Boltzmann equation in the hybrid HSE06 run on double perovskite Ba2NiMoO6 (Fm-3m), temperature: 300 (remark: without scattering by spins) finished: HSE06-BTE ⟨κ_l⟩ at 300 K = 5.81 W m⁻¹ K⁻¹, lowest directional lattice thermal conductivity at 300 K from the Boltzmann transport equation with HSE06 = 5.81 W m⁻¹ K⁻¹, ratio of κ_L along the most conductive direction to that along the least conductive at 300 K (Boltzmann transport, HSE06) = 1.00
Boltzmann equation in the hybrid HSE06 run on Ni3(AsO4)2 (Cmce), temperature: 300 (remark: without scattering by spins) finished: HSE06-BTE ⟨κ_l⟩ at 300 K = 12.74 W m⁻¹ K⁻¹, lowest directional lattice thermal conductivity at 300 K from the Boltzmann transport equation with HSE06 = 10.96 W m⁻¹ K⁻¹, ratio of κ_L along the most conductive direction to that along the least conductive at 300 K (Boltzmann transport, HSE06) = 1.33
Boltzmann equation in the hybrid HSE06 run on triclinic CaAs2P (P-1), temperature: 300 finished: HSE06-BTE ⟨κ_l⟩ at 300 K = 3.24 W m⁻¹ K⁻¹, lowest directional lattice thermal conductivity at 300 K from the Boltzmann transport equation with HSE06 = 2.26 W m⁻¹ K⁻¹, ratio of κ_L along the most conductive direction to that along the least conductive at 300 K (Boltzmann transport, HSE06) = 1.95, mode-averaged relative phonon linewidth ⟨Γ/ω⟩ (HSE06 + BTE, 300 K) = 1.70 %, fractional contribution of the wave-like channel to κ_ph at T = 300 K (BTE, HSE06 force constants) = 3.34 %
Boltzmann equation in the hybrid HSE06 run on trigonal TlPd2Se3 (P-3m1), temperature: 300 finished: HSE06-BTE ⟨κ_l⟩ at 300 K = 1.03 W m⁻¹ K⁻¹, lowest directional lattice thermal conductivity at 300 K from the Boltzmann transport equation with HSE06 = 0.21 W m⁻¹ K⁻¹, ratio of κ_L along the most conductive direction to that along the least conductive at 300 K (Boltzmann transport, HSE06) = 6.85, mode-averaged relative phonon linewidth ⟨Γ/ω⟩ (HSE06 + BTE, 300 K) = 2.30 %, fractional contribution of the wave-like channel to κ_ph at T = 300 K (BTE, HSE06 force constants) = 10.88 %
Boltzmann equation in the hybrid HSE06 run on monoclinic Zn3Al2SeS5 (Cm), temperature: 300 finished: HSE06-BTE ⟨κ_l⟩ at 300 K = 9.98 W m⁻¹ K⁻¹, lowest principal lattice thermal conductivity κ_lat at T = 300 K with the HSE06 hybrid functional = 9.00 W m⁻¹ K⁻¹, ratio of κ_L along the most conductive direction to that along the least conductive at 300 K (Boltzmann transport, HSE06) = 1.17, mode-averaged relative phonon linewidth ⟨Γ/ω⟩ (HSE06 + BTE, 300 K) = 1.25 %, fractional contribution of the wave-like channel to κ_ph at T = 300 K (BTE, HSE06 force constants) = 1.52 %
Boltzmann equation in the hybrid HSE06 run on CsGaS2-mC16 (C2/c), temperature: 300 finished: HSE06-BTE ⟨κ_l⟩ at 300 K = 1.25 W m⁻¹ K⁻¹, lowest directional lattice thermal conductivity at 300 K from the Boltzmann transport equation with HSE06 = 0.29 W m⁻¹ K⁻¹, ratio of κ_L along the most conductive direction to that along the least conductive at 300 K (Boltzmann transport, HSE06) = 11.14, mode-averaged relative phonon linewidth ⟨Γ/ω⟩ (HSE06 + BTE, 300 K) = 7.49 %, fractional contribution of the wave-like channel to κ_ph at T = 300 K (BTE, HSE06 force constants) = 8.39 %
Boltzmann equation in the hybrid HSE06 run on tetragonal Ag2HgGeTe4 (I-42m), temperature: 300 (remark: k-mesh untested) finished: HSE06-BTE ⟨κ_l⟩ at 300 K = 0.88 W m⁻¹ K⁻¹, lowest directional lattice thermal conductivity at 300 K from the Boltzmann transport equation with HSE06 = 0.87 W m⁻¹ K⁻¹, ratio of κ_L along the most conductive direction to that along the least conductive at 300 K (Boltzmann transport, HSE06) = 1.01
Boltzmann equation in the hybrid HSE06 run on ZnHfN2 (P3m1), temperature: 300 finished: HSE06-BTE ⟨κ_l⟩ at 300 K = 10.10 W m⁻¹ K⁻¹, lowest directional lattice thermal conductivity at 300 K from the Boltzmann transport equation with HSE06 = 9.11 W m⁻¹ K⁻¹, ratio of κ_L along the most conductive direction to that along the least conductive at 300 K (Boltzmann transport, HSE06) = 1.16, mode-averaged relative phonon linewidth ⟨Γ/ω⟩ (HSE06 + BTE, 300 K) = 2.91 %, fractional contribution of the wave-like channel to κ_ph at T = 300 K (BTE, HSE06 force constants) = 2.04 %
Boltzmann equation in the hybrid HSE06 run on spinel Mg2GeO4, temperature: 300 finished: HSE06-BTE ⟨κ_l⟩ at 300 K = 31.18 W m⁻¹ K⁻¹, lowest directional lattice thermal conductivity at 300 K from the Boltzmann transport equation with HSE06 = 31.18 W m⁻¹ K⁻¹, ratio of κ_L along the most conductive direction to that along the least conductive at 300 K (Boltzmann transport, HSE06) = 1.00, mode-averaged relative phonon linewidth ⟨Γ/ω⟩ (HSE06 + BTE, 300 K) = 0.87 %, fractional contribution of the wave-like channel to κ_ph at T = 300 K (BTE, HSE06 force constants) = 2.25 %
Boltzmann equation in the hybrid HSE06 run on Mg3ZnTe4 (P-43m), temperature: 300 finished: HSE06-BTE ⟨κ_l⟩ at 300 K = 11.29 W m⁻¹ K⁻¹, lowest directional lattice thermal conductivity at 300 K from the Boltzmann transport equation with HSE06 = 11.29 W m⁻¹ K⁻¹, ratio of κ_L along the most conductive direction to that along the least conductive at 300 K (Boltzmann transport, HSE06) = 1.00, mode-averaged relative phonon linewidth ⟨Γ/ω⟩ (HSE06 + BTE, 300 K) = 1.00 %, fractional contribution of the wave-like channel to κ_ph at T = 300 K (BTE, HSE06 force constants) = 1.00 %
Boltzmann equation in the hybrid HSE06+D3 run on orthorhombic NbO2I (Pnma), temperature: 300 finished: HSE06-BTE ⟨κ_l⟩ at 300 K = 8.53 W m⁻¹ K⁻¹, lowest directional lattice thermal conductivity at 300 K from the Boltzmann transport equation with HSE06 = 1.21 W m⁻¹ K⁻¹, ratio of κ_L along the most conductive direction to that along the least conductive at 300 K (Boltzmann transport, HSE06) = 10.28, mode-averaged relative phonon linewidth ⟨Γ/ω⟩ (HSE06 + BTE, 300 K) = 1.53 %, fractional contribution of the wave-like channel to κ_ph at T = 300 K (BTE, HSE06 force constants) = 1.85 %
Boltzmann equation in the hybrid HSE06 run on cubic Mg3ZnSe4 (P-43m), temperature: 300 finished: HSE06-BTE ⟨κ_l⟩ at 300 K = 15.97 W m⁻¹ K⁻¹, lowest directional lattice thermal conductivity at 300 K from the Boltzmann transport equation with HSE06 = 15.97 W m⁻¹ K⁻¹, ratio of κ_L along the most conductive direction to that along the least conductive at 300 K (Boltzmann transport, HSE06) = 1.00, mode-averaged relative phonon linewidth ⟨Γ/ω⟩ (HSE06 + BTE, 300 K) = 0.77 %, fractional contribution of the wave-like channel to κ_ph at T = 300 K (BTE, HSE06 force constants) = 1.03 %
Boltzmann equation in the hybrid HSE06 run on monoclinic Cu2CdSnTe2S2 (C2), temperature: 300 finished: HSE06-BTE ⟨κ_l⟩ at 300 K = 3.99 W m⁻¹ K⁻¹, lowest principal lattice thermal conductivity κ_lat at T = 300 K with the HSE06 hybrid functional = 3.69 W m⁻¹ K⁻¹, ratio of κ_L along the most conductive direction to that along the least conductive at 300 K (Boltzmann transport, HSE06) = 1.13, mode-averaged relative phonon linewidth ⟨Γ/ω⟩ (HSE06 + BTE, 300 K) = 2.53 %, fractional contribution of the wave-like channel to κ_ph at T = 300 K (BTE, HSE06 force constants) = 1.93 %
Boltzmann equation in the hybrid HSE06 run on 1:2 ordered perovskite Ba3MgTa2O9, temperature: 300 finished: HSE06-BTE ⟨κ_l⟩ at 300 K = 5.59 W m⁻¹ K⁻¹, lowest directional lattice thermal conductivity at 300 K from the Boltzmann transport equation with HSE06 = 5.02 W m⁻¹ K⁻¹, ratio of κ_L along the most conductive direction to that along the least conductive at 300 K (Boltzmann transport, HSE06) = 1.17, mode-averaged relative phonon linewidth ⟨Γ/ω⟩ (HSE06 + BTE, 300 K) = 1.70 %, fractional contribution of the wave-like channel to κ_ph at T = 300 K (BTE, HSE06 force constants) = 8.00 %
Boltzmann equation in the hybrid HSE06 run on orthorhombic Ca5Al2Sb6 (Pbam), temperature: 300 finished: HSE06-BTE ⟨κ_l⟩ at 300 K = 1.57 W m⁻¹ K⁻¹, lowest directional lattice thermal conductivity at 300 K from the Boltzmann transport equation with HSE06 = 1.10 W m⁻¹ K⁻¹, ratio of κ_L along the most conductive direction to that along the least conductive at 300 K (Boltzmann transport, HSE06) = 2.20, mode-averaged relative phonon linewidth ⟨Γ/ω⟩ (HSE06 + BTE, 300 K) = 1.99 %, fractional contribution of the wave-like channel to κ_ph at T = 300 K (BTE, HSE06 force constants) = 10.70 % [measured: thermal conductivity 1.5 W/(m K) (polycrystal, 305 K, less the electrons' part)]
Boltzmann equation in the hybrid HSE06 run on orthorhombic MgHg2Se3 (Imm2), temperature: 300 finished: HSE06-BTE ⟨κ_l⟩ at 300 K = 1.25 W m⁻¹ K⁻¹, lowest directional lattice thermal conductivity at 300 K from the Boltzmann transport equation with HSE06 = 0.88 W m⁻¹ K⁻¹, ratio of κ_L along the most conductive direction to that along the least conductive at 300 K (Boltzmann transport, HSE06) = 1.80, mode-averaged relative phonon linewidth ⟨Γ/ω⟩ (HSE06 + BTE, 300 K) = 5.41 %, fractional contribution of the wave-like channel to κ_ph at T = 300 K (BTE, HSE06 force constants) = 7.16 %
Boltzmann equation in the hybrid HSE06 run on tetragonal MgInGaTe4 (I-4), temperature: 300 finished: HSE06-BTE ⟨κ_l⟩ at 300 K = 4.79 W m⁻¹ K⁻¹, lowest directional lattice thermal conductivity at 300 K from the Boltzmann transport equation with HSE06 = 3.16 W m⁻¹ K⁻¹, ratio of κ_L along the most conductive direction to that along the least conductive at 300 K (Boltzmann transport, HSE06) = 1.77, mode-averaged relative phonon linewidth ⟨Γ/ω⟩ (HSE06 + BTE, 300 K) = 0.90 %, fractional contribution of the wave-like channel to κ_ph at T = 300 K (BTE, HSE06 force constants) = 1.00 %
Boltzmann equation in the hybrid HSE06 run on Sc3GeN2 (P63/mmc), temperature: 300 (remark: without scattering by electrons; metallic, and in good metals electrons carry most of the heat; the lattice part leaves out scattering by electrons, so may be too high) finished: HSE06-BTE ⟨κ_l⟩ at 300 K = 9.04 W m⁻¹ K⁻¹, lowest directional lattice thermal conductivity at 300 K from the Boltzmann transport equation with HSE06 = 7.40 W m⁻¹ K⁻¹, ratio of κ_L along the most conductive direction to that along the least conductive at 300 K (Boltzmann transport, HSE06) = 1.33
Boltzmann equation in the hybrid HSE06 run on orthorhombic Ca3AlAs3 (Pnma), temperature: 300 finished: HSE06-BTE ⟨κ_l⟩ at 300 K = 2.21 W m⁻¹ K⁻¹, lowest directional lattice thermal conductivity at 300 K from the Boltzmann transport equation with HSE06 = 1.45 W m⁻¹ K⁻¹, ratio of κ_L along the most conductive direction to that along the least conductive at 300 K (Boltzmann transport, HSE06) = 2.40, mode-averaged relative phonon linewidth ⟨Γ/ω⟩ (HSE06 + BTE, 300 K) = 1.42 %, fractional contribution of the wave-like channel to κ_ph at T = 300 K (BTE, HSE06 force constants) = 10.42 %
Boltzmann equation in the hybrid HSE06 run on triclinic Ba2La2MgTi3O12 (P1), temperature: 300 finished: HSE06-BTE ⟨κ_l⟩ at 300 K = 1.66 W m⁻¹ K⁻¹, lowest directional lattice thermal conductivity at 300 K from the Boltzmann transport equation with HSE06 = 1.53 W m⁻¹ K⁻¹, ratio of κ_L along the most conductive direction to that along the least conductive at 300 K (Boltzmann transport, HSE06) = 1.21, mode-averaged relative phonon linewidth ⟨Γ/ω⟩ (HSE06 + BTE, 300 K) = 6.16 %, fractional contribution of the wave-like channel to κ_ph at T = 300 K (BTE, HSE06 force constants) = 50.36 %
Boltzmann equation in the hybrid HSE06 run on orthorhombic Sc2TeS2 (Immm), temperature: 300 finished: HSE06-BTE ⟨κ_l⟩ at 300 K = 6.18 W m⁻¹ K⁻¹, lowest directional lattice thermal conductivity at 300 K from the Boltzmann transport equation with HSE06 = 4.73 W m⁻¹ K⁻¹, ratio of κ_L along the most conductive direction to that along the least conductive at 300 K (Boltzmann transport, HSE06) = 1.51, mode-averaged relative phonon linewidth ⟨Γ/ω⟩ (HSE06 + BTE, 300 K) = 4.52 %, fractional contribution of the wave-like channel to κ_ph at T = 300 K (BTE, HSE06 force constants) = 2.62 %
Boltzmann equation in the hybrid HSE06 run on rock-salt SrO (Fm-3m), temperature: 300 finished: HSE06-BTE ⟨κ_l⟩ at 300 K = 11.65 W m⁻¹ K⁻¹, lowest directional lattice thermal conductivity at 300 K from the Boltzmann transport equation with HSE06 = 11.65 W m⁻¹ K⁻¹, ratio of κ_L along the most conductive direction to that along the least conductive at 300 K (Boltzmann transport, HSE06) = 1.00, mode-averaged relative phonon linewidth ⟨Γ/ω⟩ (HSE06 + BTE, 300 K) = 2.99 %, fractional contribution of the wave-like channel to κ_ph at T = 300 K (BTE, HSE06 force constants) = 1.00 % [measured: thermal conductivity 11 W/(m K) (rocksalt, 270 K)]
Boltzmann equation in the hybrid HSE06 run on orthorhombic Ca3MoN4 (Pmn21), temperature: 300 finished: HSE06-BTE ⟨κ_l⟩ at 300 K = 9.77 W m⁻¹ K⁻¹, lowest directional lattice thermal conductivity at 300 K from the Boltzmann transport equation with HSE06 = 7.16 W m⁻¹ K⁻¹, ratio of κ_L along the most conductive direction to that along the least conductive at 300 K (Boltzmann transport, HSE06) = 1.74, mode-averaged relative phonon linewidth ⟨Γ/ω⟩ (HSE06 + BTE, 300 K) = 1.68 %, fractional contribution of the wave-like channel to κ_ph at T = 300 K (BTE, HSE06 force constants) = 3.43 %
Boltzmann equation in the hybrid HSE06 run on orthorhombic CdZn2S3 (Cmc21), temperature: 300 finished: HSE06-BTE ⟨κ_l⟩ at 300 K = 13.29 W m⁻¹ K⁻¹, lowest principal lattice thermal conductivity κ_lat at T = 300 K with the HSE06 hybrid functional = 12.8 W m⁻¹ K⁻¹, ratio of κ_L along the most conductive direction to that along the least conductive at 300 K (Boltzmann transport, HSE06) = 1.06, mode-averaged relative phonon linewidth ⟨Γ/ω⟩ (HSE06 + BTE, 300 K) = 1.40 %, fractional contribution of the wave-like channel to κ_ph at T = 300 K (BTE, HSE06 force constants) = 1.00 %